Compound & Space group & System & measured & Method & Remark & Result \\
\hline
monoclinic In$_{2}$CdTe$_{2}$ & P2$_{1}$/m, no. 11 & - & - & PET-OMAD-S (machine-learned potential) & - & heat of formation -0.17 eV/atom \\
orthorhombic Ni$_{3}$Pt$_{2}$Ga & Cmmm, no. 65 & - & - & PET-OMat-S (machine-learned potential) & - & G$_{Hill}$ 70.54 GPa; Hill Young's modulus E$_{H}$ 189.3 GPa; Poisson's ratio (Voigt–Reuss–Hill average) 0.342; speed of sound (longitudinal, polycrystalline) 4.652 km/s; transverse wave speed c$_{T}$ in a polycrystalline solid 2.279 km/s; Debye temperature from elastic constants 324.4 K \\
trigonal Ba$_{2}$PbScTi$_{2}$O$_{9}$ & P-3m1, no. 164 & - & - & DFT (PBEsol) & - & electronic density of states near the Fermi level (within about 0.4 eV) 0.555 states/eV per atom \\
1T-hafnium diselenide & P-3m1, no. 164 & +1.5% uniaxial strain parallel to [1-100] & - & r²SCAN+D3(BJ) & - & orientationally averaged effective hole mass (harmonic average) 0.553 m_e; E(ε) − E(0) 2.020 meV per atom; σ (uniaxial, tension positive) 1.769 GPa \\
trigonal CaCu$_{2}$AsSb & P3m1, no. 156 & - & - & DFT (PBEsol) & without LO-TO splitting & top zone-centre optical mode 259 cm^-1 \\
ZrPtS4 & P2/m & - & - & TPSSh & - & calculated minimum direct band gap 1.643 eV \\
triclinic Au$_{2}$HgSiSeTe$_{3}$ & P1, no. 1 & - & - & PET-OMAD-S (machine-learned potential) & - & min. optical phonon freq. at Γ (imag. as negative) 18.19 cm^-1 \\
rhombohedral Na$_{2}$Hg$_{2}$CaBi$_{2}$ & R-3m, no. 166 & ε$_{biax}$ = -2% in the (0001) plane & - & MACE-MPA-0 (machine-learned potential) & - & atomic volume 31.1 Å³ per atom \\
rhombohedral LAO & R-3c, no. 167 & - & volume = 11.05 Å³/atom (diffraction) & r2SCAN meta-GGA & - & atomic volume 10.9 Å³ per atom \\
monoclinic La$_{2}$Cr$_{2}$C$_{3}$ & C2/m, no. 12 & in the unit cell of La$_{2}$Mo$_{2}$C$_{3}$ & - & DFT (PBEsol) & - & electronic density of states near the Fermi level (within about 0.2 eV) 0.849 states/eV per atom \\
Na2CuSnCl6 & R3 & at 2 GPa & - & PBEsol+SOC & - & electronic density of states near the Fermi level (within about 0.2 eV) 0.206 states/eV per atom \\
hexagonal La$_{3}$RhIn$_{3}$Sn$_{2}$ & P-62m, no. 189 & - & - & r2SCAN meta-GGA & - & heat of formation -0.83 eV/atom \\
monoclinic La$_{4}$BiSbSe$_{2}$ & P2/m, no. 10 & - & - & HISS & - & calculated VBM–CBM gap 0.00 eV \\
Pd2Ni2Al & I4/mmm & - & - & WC & - & electronic density of states near the Fermi level (within about 0.2 eV) 0.932 states/eV per atom; spin polarization ratio near the Fermi energy -56.09 %; highest spin moment of any atom 0.578 Bohr magnetons \\
tetragonal ordered Pb$_{3}$CdTe$_{0.5}$S$_{0.5}$Se$_{3}$ & I4mm, no. 107 & - & - & HSE06 hybrid DFT & - & calculated VBM–CBM gap 0.35 eV \\
tetragonal Ni$_{6}$AlS$_{2}$ & I4mm, no. 107 & - & - & MS1 & - & electronic density of states near the Fermi level (within about 0.2 eV) 0.551 states/eV per atom \\